PET-OMAD-S (machine-learned potential) gives AlPS4 (No. 82) ((001) biaxial strain, ε = -2%) a V/N of 22 A^3/atom. When unstrained AlPS4 (P222) is measured, the volume is 23.99 Å³/atom (diffraction).
optPBE-vdW predicts that Zn4HgS4Se (No. 44) has a V/N of 22 A^3/atom.
r²SCAN predicts that Mg2SiO4 (Cmc21) (+2.4% biaxial strain in the (001) plane) has a V/N of 9 A^3/atom. Measurements on unstrained Mg2SiO4 (Pnma) find a volume of 10.37 Å³/atom (diffraction).
r²SCAN predicts that SnInSb (No. 186) (+2.4% uniaxial deformation along [0001]) has a V/N of 30 A^3/atom.
N12 gives ZnK2Se2 (No. 72) a V/N of 29 A^3/atom.
PET-OMat-S (machine-learned potential) gives Li2NaCsTe2 (No. 99) a V/N of 33 A^3/atom.
DFT-LDA predicts that SrYAl4 (F-43m) (+0.5% biaxial strain in the (110) plane) has a V/N of 21 A^3/atom.
MS2 predicts that WC-type HfS ((11-20) biaxial strain, ε = +2.4%) has a V/N of 17 A^3/atom.
r²SCAN predicts that antiperovskite Sr3SnO (Pm-3m) (+1.2% biaxial strain in the (001) plane) has a V/N of 28 A^3/atom.
HSE12 predicts that CrCuSe2 (No. 160) (pressurized to 10 GPa) has a V/N of 17 A^3/atom. Measurements on CrCuSe2 (R3m) at ambient pressure find a volume of 18.89 Å³/atom (diffraction).
r²SCAN gives Pb2SnS3 (Immm) (+0.5% biaxial strain in the (010) plane) a V/N of 26 A^3/atom.
DFT-LDA gives Ga2In2AsP2Sb (No. 3) a V/N of 25 A^3/atom.
TM predicts that Sr3SeO6 (R-3) has a V/N of 14 A^3/atom.
PET-OMat-S (machine-learned potential) predicts that Al2SrH2 (No. 164) has a V/N of 17 A^3/atom. As measured, it has a volume of 16.75 Å³/atom (diffraction).
r²SCAN gives Mo2SrBaO8 (No. 6) ((100) biaxial strain, ε = +1.6%) a V/N of 17 A^3/atom.
DFT-LDA gives MgPd2Cd (Fm-3m) a V/N of 16 A^3/atom.
r²SCAN predicts that WV (No. 38) has a V/N of 15 A^3/atom.
GGA-PBEsol predicts that B4AlN2As3 (No. 160) has a V/N of 12 A^3/atom.
GGA-PBEsol gives wurtzite ZnTe (P63mc) (+0.75% biaxial strain in the (10-10) plane) a V/N of 28 A^3/atom. Experiment gives unstrained ZnTe (P63mc) a volume of 27.59 Å³/atom (diffraction).
MACE-MPA-0 (machine-learned potential) gives Sn2Pb2Se2STe (No. 8) a V/N of 30 A^3/atom.
TM predicts that Mg3Zr2Ru (P4/mmm) has a V/N of 20 A^3/atom.
AM05 predicts that MgSrO2 (No. 129) has a V/N of 14 A^3/atom.
GGA-PBEsol gives AlGaN2 (No. 160) a V/N of 11 A^3/atom.
HSE gives Si4GeC3 (No. 215) ((001) biaxial strain, ε = +0.8%) a V/N of 13 A^3/atom.